BaAu2Al3 in P6/mmm; HSE06; density of states within about 0.2 eV of the Fermi level 0.312 states/eV per atom
Ga3Al2N4P in R3m; v2-sregTM; density of states within about 0.2 eV of the Fermi level 0.071 states/eV per atom
CaAg in Cmcm; HSE06; density of states within about 0.2 eV of the Fermi level 0.501 states/eV per atom; mean Fermi velocity 5.983 10⁵ m/s
RhCuAl4 in P3m1; GGA-PBEsol; density of states within about 0.2 eV of the Fermi level 0.398 states/eV per atom; shear modulus (Hill average) 58.28 GPa; Young's modulus (Hill average) 148.9 GPa; elastic constant C11 197.9 GPa; elastic constant C12 64.92 GPa; elastic constant C13 70.22 GPa
MgAgAs in P4/nmm; r²SCAN; density of states within about 0.2 eV of the Fermi level 0.037 states/eV per atom
W2VSi2C5 in P3m1; HSE06; density of states within about 0.2 eV of the Fermi level 0.219 states/eV per atom
ZnNi2In in P63/mmc; r2SCAN+rVV10; density of states within about 0.2 eV of the Fermi level 0.540 states/eV per atom
Mn2CoSn in F-43m; optB88-vdW; density of states within about 0.2 eV of the Fermi level 1.404 states/eV per atom; mean Fermi velocity 2.045 10⁵ m/s
CdSnSeTe in R3m, on the lattice of CdZnSeTe; r²SCAN (remark: doubtful: a control may not isolate what it is meant to, or may not be quite as described); density of states within about 0.2 eV of the Fermi level 0.519 states/eV per atom; mean Fermi velocity 5.049 10⁵ m/s
YNi2Al3 in P6/mmm; BLYP; density of states within about 0.2 eV of the Fermi level 0.552 states/eV per atom
PtSi4C4Sn in P3m1, +1.5% biaxial strain in the (11-20) plane; r²SCAN; density of states within about 0.2 eV of the Fermi level 0.134 states/eV per atom; energy relative to the unstrained cell 7.039 meV/atom; mean in-plane stress, positive in tension 5.986 GPa
ScIr3B2 in P6/mmm; GGA-PBEsol; density of states within about 0.2 eV of the Fermi level 0.306 states/eV per atom; Drude plasma energy (mean over directions) 3.932 eV; Drude plasma energy (in the basal plane) 4.015 eV; Drude plasma energy (along c) 3.759 eV; resistivity times mean free path, ρλ (mean over directions) 19.21 10⁻¹⁶ Ω m²; resistivity times mean free path, ρλ (in the basal plane) 22.61 10⁻¹⁶ Ω m²
Ca2MgPd2 in Immm, +0.8% biaxial strain in the (001) plane; AM05; density of states within about 0.2 eV of the Fermi level 0.422 states/eV per atom
Heusler NbCo2Al in Fm-3m; r2SCAN+SOC; density of states within about 0.2 eV of the Fermi level 0.211 states/eV per atom; largest spin moment on one atom 1.181 μB; largest orbital moment on one atom, in size 0.032 μB [experimental value: ordered moment 0.67 μB (for Co)]
CuInSn in R-3m; r²SCAN; density of states within about 0.2 eV of the Fermi level 0.354 states/eV per atom; Drude plasma energy (mean over directions) 7.335 eV; Drude plasma energy (in the basal plane) 7.253 eV; Drude plasma energy (along c) 7.498 eV; resistivity times mean free path, ρλ (mean over directions) 11.07 10⁻¹⁶ Ω m²; resistivity times mean free path, ρλ (in the basal plane) 11.19 10⁻¹⁶ Ω m²
Rh2CuGa in Fm-3m; r²SCAN; density of states within about 0.2 eV of the Fermi level 0.887 states/eV per atom; mean Fermi velocity 3.899 10⁵ m/s; shear modulus (Hill average) 83.63 GPa; Young's modulus (Hill average) 222.0 GPa; elastic constant C11 279.7 GPa; elastic constant C12 181.9 GPa